BaCo<sub>2</sub>AsPO<sub>8</sub> (space group R3), (0001) plane strained biaxially by -3%
functional: DFT (LDA)
largest spin moment on one atom: 2.540 μB

manganese disulphide (MnS<sub>2</sub>) (space group Pa-3), FM
functional: DFT (r2SCAN)
largest spin moment on one atom: 1.164 μB
experimental value: MnS2 (pyrite, Pa-3): ordered moment 5 μB (for Mn)

cerium(III) vanadate (CeVO<sub>4</sub>) (space group I4<sub>1</sub>/amd)
functional: revPBE
largest spin moment on one atom: 0.728 μB

CdNiCl<sub>4</sub> (space group C2/m), uniaxial strain ∥ [010]: -1.2%
functional: PBE0
largest spin moment on one atom: 1.704 μB

ScMn<sub>6</sub>GaSn<sub>5</sub> (space group P-6m2)
functional: DFT-PBE
largest spin moment on one atom: 2.420 μB

CrAlO<sub>2</sub>Cl<sub>2</sub> (space group Pmm2)
functional: rev-vdW-DF2
largest spin moment on one atom: 2.808 μB

copper manganese tin sulfide (Cu<sub>2</sub>MnSnS<sub>4</sub>) (space group I-42m), at the lattice parameters of Cu<sub>2</sub>MnSnSe<sub>4</sub>
functional: optB86b-vdW
largest spin moment on one atom: 4.215 μB
experimental value: Cu2MnSnS4 (I-42m): ordered moment 4.28 μB (for Mn, at 2 K, by neutron diffraction, on a single crystal)

Gd2SiMoO8 (space group I-4), +0.75% biaxial strain in the (001) plane
functional: DFT-PBEsol
largest spin moment on one atom: 6.787 μB
energy relative to the unstrained cell: 1.086 meV/atom
mean in-plane stress, positive in tension: 2.233 GPa

eskolaite (chromium sesquioxide), (10-10) plane strained biaxially by +2%
functional: DFT (r2SCAN)
largest spin moment on one atom: 2.808 μB
energy relative to the unstrained cell: 8.966 meV/atom
mean in-plane stress, positive in tension: 7.629 GPa
experimental value: unstrained Cr2O3 (R-3c): ordered moment 2.48 μB (for Cr, spherical neutron polarimetry)

iron diiodide (FeI<sub>2</sub>), freestanding sheet
functional: hybrid DFT (HSE06)
largest spin moment on one atom: 3.555 μB

NbNi<sub>12</sub>Ga<sub>3</sub> (space group P4/mmm)
functional: DFT-PBE
largest spin moment on one atom: 0.300 μB

LiNi6Ag2F18 (space group P321)
functional: DFT (r2SCAN)
largest spin moment on one atom: 1.790 μB

MgMn9Zn2O16 (space group C2)
functional: PBE+U
largest spin moment on one atom: 4.560 μB

potassium hexafluororhodate(IV) (K<sub>2</sub>RhF<sub>6</sub>) (space group P-3m1)
functional: HSE03
largest spin moment on one atom: 0.805 μB

iron dichloride (FeCl<sub>2</sub>) (space group C2/m), at the lattice parameters of MnCl<sub>2</sub>
functional: revPBE
largest spin moment on one atom: 3.536 μB
experimental value: unstrained FeCl2 (hexagonal, R-3m): ordered moment 4.4 μB (for Fe, neutron diffraction)

RbKCrO<sub>3</sub> (space group Cmce)
functional: DFT (r2SCAN)
largest spin moment on one atom: 1.750 μB